| Compound | Symmetry | System | Functional | Remark | Result | experimental value |
|---|---|---|---|---|---|---|
| tungsten aluminium boride MAB phase | - | - | DFT-HSE06 | - | volume 11.5 Å³ per atom | - |
| MgPb2S5Sn2 | R-3m, #166 | - | DFT (LDA) | - | volume 22.6 Å³ per atom | - |
| F4GeMg | Amm2, #38 | - | DFT-r2SCAN | without LO-TO splitting | highest zone-center phonon 430 cm⁻¹ | - |
| ScVO4 (scandium orthovanadate) | P2/c, #13 | - | DFT-PBEsol | without LO-TO splitting | highest zone-center phonon 847 cm⁻¹ | ScVO4 (I41/a): highest zone-centre phonon 826.1 cm⁻¹ (powder, Raman) |
| Si7Sn | I-42m | - | AK13 | - | theoretical band gap 1.29 eV | - |
| LuS4Ta | C2/c, #15 | +0.5% uniaxial strain along [001] | DFT-r2SCAN | - | energy relative to the unstrained cell 0.220 meV/atom; uniaxial stress, positive in tension 0.672 GPa | - |
| CdSTe4Zn4 | I-4, #82 | - | DFT-HSE06 | - | lowest optical phonon at the zone centre (negative if imaginary) 58.48 cm⁻¹ | - |
| CdPRb | P4/nmm, #129 | on the lattice of KCdP | DFT-r2SCAN | - | theoretical smallest direct gap 0.973 eV | - |